First-principles data

Task: estimate the DFT-PBEsol result for PdPtGeSi (Pm, No. 6) ((001) in-plane biaxial strain of -2%).
Answer: unit-cell parameter a 5.530 angstrom, b lattice parameter 3.521 angstrom, unit-cell parameter c 6.212 angstrom, theoretical density 11.04 g/cc, average nearest-neighbor distance 2.438 angstrom and minimum first-shell distance around Pt 2.401 angstrom

Task: estimate the PBE+U result for Cd₄V₂O₇ (Cmce, No. 64).
Answer: maximum local spin moment 1.870 Bohr magnetons

Q: What does DFT (LDA) give for SnGe₇Se₈ (Cm, No. 8) ((001) in-plane biaxial strain of +0.8%)?
A: The orientationally averaged effective hole mass (harmonic average) is 0.320 m₀, the strain energy is 0.937 meV/atom and the average in-plane normal stress (+ tensile, − compressive) is 0.837 GPa.

Q: What does DFT-PBEsol give for TiO₂ (P3₂21, No. 154)?
A: The volume per atom is 19.7 Å^3/atom.
When TiO2 (P42/mnm) is measured, the volume is 10.39 Å³/atom (300 K, diffraction).

Q: What does AM05 give for ZrTi₄N₅ (I4/m, No. 87)?
A: The DOS within ~0.2 eV of EF is 0.401 states/eV per atom.

Q: What does DFT-PBEsol give for PbSrSn₂O₆ (P4/mmm, No. 123)?
A: The electron band mass is 0.23 m₀.

Task: estimate the PBE+D3(BJ) result for rhombohedral Sb₂Se₃.
Answer: volume per atom 26.3 Å^3/atom
Experimentally, Sb2Se3 (Pnma) has a volume of 26.92 Å³/atom (diffraction).

Task: estimate the PBE+U result for NaCr₃Fe₂O₈ (R3̄m, No. 166).
Answer: formation enthalpy -2.06 eV atom⁻¹

Q: What does DFT (LDA) give for Au2AgSn (P-6m2) (-1% biaxial strain in the (0001) plane)?
A: The volume per atom is 20.5 Å^3/atom.

Task: estimate the GFN1-xTB (tight binding) result for Si₃Ge₂Sn (Imm2, No. 44) (-0.8% uniaxial deformation along [100]).
Answer: volume per atom 24.2 Å^3/atom

Q: What does DFT (r2SCAN) give for Cd₄P₆ICl (C2, No. 5)?
A: The minimum first-shell distance around P is 2.186 angstrom and the distance from phosphorus to the furthest atom in its first coordination sphere is 2.197 angstrom.

Task: estimate the DFT (LDA) result for Si₂CGe (P3m1, No. 156) ((0001) biaxial strain, ε∥ = +1%, ε⊥ = 0).
Answer: DOS within ~0.4 eV of EF 0.173 states/eV per atom

Task: estimate the HSE06@PBE result for Ge₂BiSbS₅ (Cm, No. 8) (-0.5% uniaxial deformation along [001]).
Answer: computed Eg 0.67 eV

Q: What does WC give for NbWSe₄ (P6̄m2, No. 187) ((0001) in-plane biaxial strain of -3.6%)?
A: The DOS within ~0.2 eV of EF is 0.535 states/eV per atom.

Task: estimate the DFT-PBEsol result for CrNb2CN2 (Immm) (+2.4% biaxial strain in the (001) plane).
Answer: unit-cell parameter a 3.137 angstrom, b lattice parameter 4.385 angstrom, unit-cell parameter c 9.028 angstrom, theoretical density 7.429 g/cc, average nearest-neighbor distance 2.127 angstrom and minimum first-shell distance around N 2.107 angstrom

Task: estimate the DFT-PBE result for TaSi₂C₃ (Imm2, No. 44).
Answer: volume per atom 11.7 Å^3/atom

Task: estimate the PET-OMat-S (machine-learned potential) result for Li₂AgSn (F4̄3m, No. 216) (remark: without LO-TO splitting).
Answer: ω_max(Γ) 317 cm⁻¹

Q: What does PBEsol+U give for a freestanding sheet of NiV₂O₆?
A: The electron affinity is 4.49 eV.

Q: What does PBE0@PBE give for HfSiO₄ (Cmmm, No. 65) (P = 3 GPa)?
A: The computed Eg is 4.52 eV.
Experimentally, HfSiO4 (amorphous) at ambient pressure has a band gap of 6.0 eV.

Task: estimate the MACE-MPA-0 (machine-learned potential) result for NbWVSi₆ (Fmm2, No. 42).
Answer: formation enthalpy -0.41 eV atom⁻¹

Q: What does MS2 give for B₄N₃Sb (P3m1, No. 156)?
A: The DOS within ~0.2 eV of EF is 0.112 states/eV per atom.

Q: What does DFT-PBEsol give for NaBaCeAsO₆ (F4̄3m, No. 216)?
A: The ε(0) is 37.0.

Task: estimate the DFT-PBE result for FePtNi₂ (P3m1, No. 156).
Answer: DOS within ~0.2 eV of EF 1.201 states/eV per atom, mean Fermi speed 2.569 10⁵ m/s, near-EF spin polarization -69.25 %, maximum local spin moment 2.807 Bohr magnetons, isotropically averaged Drude plasma energy 5.569 eV and bare in-plane plasma frequency ωp,ab 6.189 eV

Q: What does GFN1-xTB (tight binding) give for Mo₄S₅Se₃ (Cm, No. 8) ((100) in-plane biaxial strain of -2.4%) (remark: doubtful: it relaxed to a cell whose proportions differ from the given one's by over 8%)?
A: The orientationally averaged effective hole mass (harmonic average) is 1.274 m₀, the strain energy is 12.06 meV/atom and the average in-plane normal stress (+ tensile, − compressive) is -4.495 GPa.